Calculated properties

## SnPbSSe, sheet
rSCAN results
electron affinity χ: 3.0 eV

## Sn2GeSiO8 [C2/m], Bi substituting for Sn, 1 in 6
LDA results
remark: doubtful: the moment doesn't fit the electron count, so bands are partly filled on this k-mesh
total magnetic moment per cell: 0.626 Bohr magnetons
maximum spin magnetic moment on a single atom: 0.135 Bohr magnetons

## 6H-ZnS [P63mc], (10-10) surface, 11.1 Å film
PBE results
theoretical bandgap: 0.9 eV
lab value: bulk ZnS (6H, P63mc): band gap = 3.84 eV

## MnIn2TiO6 [P-6m2, hexagonal], Sn at the In position, 1-in-6 replacement
LDA results
D(E) averaged from about 0.4 eV below to about 0.4 eV above EF: 0.229 states/eV per atom
spin polarisation of the electronic states near the Fermi level: -16.71 %
total magnetic moment per cell: 10.7 Bohr magnetons
maximum spin magnetic moment on a single atom: 3.188 Bohr magnetons

## Co [Fm-3m, cubic]
PBE results
D(E) averaged from about 0.2 eV below to about 0.2 eV above EF: 1.178 states/eV per atom
average Fermi velocity: 3.730 10⁵ m/s
spin polarisation of the electronic states near the Fermi level: -73.53 %
maximum spin magnetic moment on a single atom: 1.738 Bohr magnetons
lab value: Co (cubic close-packed (fcc), nanocrystalline, Fm-3m): ordered moment = 1.8 μB (film, 21.6 nm, for Co, 300 K, SQUID magnetometry)

## ZnSnAs2 [P-4m2, tetragonal], In at the Zn position, 1-in-8 replacement
PBEsol+D3 results
remark: doubtful: it includes the strain energy of another functional's geometry
ΔE_sub: 0.1 eV

## Zn2SeO [Cmmm]
PBE results
ΔHf: -1.0 eV/atom

## Hf2Zr3Pb [P-6m2], neutral Pb vacancy, 24-atom cell
PBEsol results
D(E) averaged from about 0.4 eV below to about 0.4 eV above EF: 1.015 states/eV per atom

## CoSbS [P213, cubic], neutral Co vacancy, pure-element reservoirs, 24-atom supercell
PBEsol results
formation energy E_f: 2.4 eV

## CuInS2(11-20) slab [P63/mmc, hexagonal], 7.9 Å thick
LDA results
remark: doubtful: it includes the strain energy of another functional's geometry
surface formation energy: 0.6 J/m2

## YAgSi [P-62m, hexagonal]
PBE results
remark: doubtful
D(E) averaged from about 0.2 eV below to about 0.2 eV above EF: 0.158 states/eV per atom

## 4H-Cu [P63/mmc, hexagonal]
PBEsol results
cell length a: 2.517 Å
c: 8.278 Å

## NaAlAsI [Fmmm, orthorhombic]
HSE06@PBE results
theoretical bandgap: 1.8 eV

## Cd3SSeTe [P3m1]
PBEsol results
cell length a: 4.324 Å
c: 10.63 Å
calculated density: 5.557 g/cm3
average nearest-neighbour interatomic distance: 2.602 Å
min. internuclear distance: 2.525 Å

## InGaAl4P6 [Cm, monoclinic]
PBEsol results
direction-averaged hole mass mh (harmonic mean): 0.300 m_e
mixing energy relative to GaAl2P3 and InAl2P3 in the Imm2 structure: 3.584 meV atom⁻¹

## Al8As7Bi [Pmm2, orthorhombic], neutral antisite Al on the As sublattice (site 3 of 5), 32-atom host supercell
TPSS results
remark: doubtful: the moment doesn't fit the electron count, so bands are partly filled on this k-mesh
total magnetic moment per cell: 0.664 Bohr magnetons
maximum spin magnetic moment on a single atom: 0.048 Bohr magnetons